When MoSe2 (3-layer polytype, R3m) is measured, the optical gap is 1.51 eV (nanostructure, 2 layers, photoluminescence). DD-RSH-CAM predicts that 3R-MoSe2 (+2.4% equibiaxial strain in (0001)) has a calculated band gap of 0.98 eV.
LDA (VWN) gives Rb2LiTlCl6 in Fm-3m a calculated band gap of 1.47 eV.
r2SCAN meta-GGA predicts that ordered Sn0.125Ge0.25Si0.625 in R3m has a calculated band gap of 0.30 eV.
DD-r²SCANH predicts that gamma-Ge3N4 has a calculated band gap of 3.80 eV.
DD-RSH-CAM gives Sb2O2S in P21/m a calculated band gap of 3.46 eV.
SCAN+rVV10 predicts that MgAgZn in I4mm has a calculated band gap of 0.00 eV.
r2SCAN meta-GGA predicts that NaHg2GaTe4 in I-42m has a calculated band gap of 0.45 eV.
HSE06 hybrid DFT predicts that Cs2S in Fm-3m has a calculated band gap of 2.87 eV.
r2SCAN meta-GGA gives AuCrS2 in R-3m (-2% equibiaxial strain in (10-10)) a calculated band gap of 1.01 eV.
HSE06 hybrid DFT predicts that SnSi2Ge3 in Imm2 has a calculated band gap of 0.77 eV.
PBEsol0+SOC predicts that MgHfF6 in Fm-3m has a calculated band gap of 10.50 eV.
AK13 gives CO2 in P42/mnm (P = 6 GPa) a calculated band gap of 7.58 eV.